First-principles data

In3V3N8 [P-6] was studied in DFT (PBEsol) (remark: doubtful: the gap is so narrow that the bands may be crossed or inverted), where its calculated band gap equals 0.07 eV. Within PBE+U, monoclinic AgNi2F7 [C2/c, no. 15] is found to have an atomic volume of 12.6 Å3/atom. Within DFT-LDA, Zn2SeTe [P3m1] is found to have an atomic volume of 24.1 Å3/atom. Within SCAN, trigonal Hg3Se2Te [P-3m1, no. 164] (remark: doubtful) is found to have an electronic density of states near the Fermi level (within about 0.2 eV) of 0.465 states/eV per atom. tetragonal La2MnAlO6 [P4/mmm, no. 123] was studied in DFT (PBEsol), where its atomic volume equals 11.1 Å3/atom. Within PBE+D3(BJ), orthorhombic MgCd2SnO4 [Amm2, no. 38] (-2% uniaxial strain along [010]) is found to have an average electron effective mass of 0.32 m_e. 2H delafossite AuAlO2 was studied in PBE+D3(BJ)+U, where its atomic volume equals 11.2 Å3/atom. Within DFT (PBEsol), WZ InAs (remark: doubtful) is found to have a shear modulus (VRH average) of 23.40 GPa, an E_Hill of 61.52 GPa, a C11 of 87.93 GPa, a C12 of 46.13 GPa, a C13 of 30.43 GPa and a C33 of 108.4 GPa. Experimentally, InAs (F-43m) has a shear modulus of 28 GPa and a Young's modulus of 74 GPa. Within DFT-LDA, rhombohedral CdSnO3 [R32, no. 155] is found to have a calculated minimum direct band gap of 0.524 eV. In experiments on CdSnO3 (Pnma), the band gap is 3.0 eV (powder). rhombohedral BaTiO3 [R3m, no. 160] (-3% biaxial strain in the (0001) plane) was studied in PBE0, where its calculated band gap equals 4.17 eV. Experiment gives BaTiO3 (P4mm) a band gap of 3.2 eV (undoped). Within PET-OMat-S (machine-learned potential), monoclinic ZrTiV2Co4Si4 [Pm, no. 6] (-1% biaxial strain in the (001) plane) is found to have an atomic volume of 12.9 Å3/atom. ilmenite-type NiMnO3 was studied in DFT-LDA, where its atomic volume equals 8.7 Å3/atom. rhombohedral In2Al2As3Sb [R3m, no. 160] was studied in DFT (r2SCAN) (remark: doubtful: so small a gap may close between the k-points), where its calculated band gap equals 0.04 eV. rock-salt InSb [Fm-3m] was studied in DFT (r2SCAN), where its C44 equals 10.15 GPa. fluorite CdF2 [Fm-3m, no. 225] (at 12 GPa) was studied in DFT (PBE), where its average electron effective mass equals 0.39 m_e. As measured, CdF2 (Fm-3m) at ambient pressure has an electron mass of 0.4 m_e. monoclinic WSeTe [Pm, no. 6] was studied in PBE+D3(BJ), where its average nearest-neighbor distance at the 8-coordinate W site equals 2.707 Å.